With SCAN, we obtain for O2 Zr1 (space group Fm-3m, cubic) (on the lattice of CeO2) (remark: doubtful) a frequency of the lowest Γ-point optical mode (negative values denote imaginary frequencies) of -175.3 cm-1.
Calculations on Mo1 S2 Se2 W1 (space group P3m1, trigonal) (+1.5% biaxial strain in the (0001) plane) with GFN1-xTB (tight binding) yield a frequency of the lowest Γ-point optical mode (negative values denote imaginary frequencies) of 19.87 cm-1.
Calculations on Br3 Nb1 O1 (space group C2/m, monoclinic) (on the lattice of PaOBr3) with r2SCAN+D3(BJ) yield a frequency of the lowest Γ-point optical mode (negative values denote imaginary frequencies) of 13.92 cm-1.
Experimentally, Al0.5Ga0.5N (alloy, P63mc) has an electronic permittivity of 4.4 (film, in the basal plane, infrared ellipsometry). With DFT-PBEsol, we obtain for GaAlN2 (space group P3m1) (+0.5% biaxial strain in the (0001) plane) a frequency of the lowest Γ-point optical mode (negative values denote imaginary frequencies) of 182.8 cm-1, an average ε_∞ of 5.149, a polarization-averaged long-wavelength refractive index of 2.269 and a signed birefringence (n_ε − n_ω) of 0.033.
Calculations on trigonal Se (space group P3221) (+4.5% shear strain between [1-100] and [0001]) with DFT (LDA) yield a frequency of the lowest Γ-point optical mode (negative values denote imaginary frequencies) of 127.6 cm-1.
With SevenNet-0+D3(BJ) (machine-learned potential), we obtain for Al2 Ca1 O6 Zr1 (space group R32, rhombohedral) a frequency of the lowest Γ-point optical mode (negative values denote imaginary frequencies) of -201.0 cm-1.
Measurements on S1 Zn1 (phase not stated) find an electronic permittivity of 5.07 (square of refractive index, labelled sodium D line). Calculations on S1 Zn1 (space group P6_3/mmc, hexagonal) with DFT-PBEsol yield a frequency of the lowest Γ-point optical mode (negative values denote imaginary frequencies) of 65.68 cm-1 and an average ε_∞ of 10.85.
Calculations on C6 Si5 Zr1 (space group P3m1, trigonal) with GFN1-xTB (tight binding) yield a frequency of the lowest Γ-point optical mode (negative values denote imaginary frequencies) of 42.08 cm-1.